fcc Au | LAK | isotropic shear modulus 11.9 GPa | Young's modulus of a randomly oriented polycrystal 34.4 GPa | Poisson coefficient ν in the isotropic approximation 0.441 | elastic constant C11 108 GPa | elastic constant C12 92.7 GPa | elastic constant C13 92.7 GPa; vs experiment: shear modulus 27.8 GPa (298 K), Young's modulus 78 GPa (isotropic), Poisson's ratio 0.44 (fcc), C11 186 GPa (fcc), C12 161 GPa (single crystal, 298 K)
cadmium ferrite (CdFe₂O₄) | LAK | E_f -1.69 eV atom⁻¹; vs experiment: formation enthalpy -1069.8 kJ/mol
lime (CaO) | revTPSS (remark: without LO-TO splitting) | highest Γ-point phonon frequency 277 cm-1; vs experiment: highest zone-centre phonon 311 cm⁻¹
Li2SiO3 (space group Cmc21) | B3LYP | unit-cell parameter a 9.384 Å | b-axis lattice constant 5.398 Å | lattice parameter c 4.719 Å; vs experiment: a = 9.36, b = 5.395, c = 4.675 Å (diffraction, on the paper's own axes)
Cs₂AgBiBr₆ (space group No. 225) | RPBE (remark: the highest polar mode's) | zone-centre transverse optical phonon frequency 110 cm-1
Cr₂(SO₄)₃ (space group No. 148) | HSE06+D3 (remark: D3 may have made this false) | unit-cell parameter a 8.109 Å | lattice parameter c 21.874 Å; vs experiment: a = 8.132, c = 21.943 Å (hexagonal)
1T-VSe₂ | PBE0 | bulk modulus K 15 GPa; vs experiment: bulk modulus 46.5 GPa (1T trigonal, 300 K, high-pressure powder x-ray diffraction)
MgGa₂S₄ (space group No. 15) | DFT-LDA | V/N 19.9 Å³ per atom; vs experiment: volume 20.81 Å³/atom (diffraction)
brucite Mg(OH)₂ | HSE (remark: the highest polar mode's) | zone-centre transverse optical phonon frequency 3907 cm-1
MnWO₄ (space group No. 13), lattice parameters and atomic positions from r2SCAN+U | r2SCAN0 | calculated minimum direct energy gap 4.55 eV
hexagonal FeGe | r²SCAN | Fe spin magnetic moment ms 2.34 μB; vs experiment: ordered moment 1.67 μB (hexagonal, for Fe, 4.2 K)
B2 YAu (space group No. 221) | r2SCAN0 | unit-cell parameter a 3.581 Å; vs experiment: a = 3.559 Å (CsCl type, 298 K)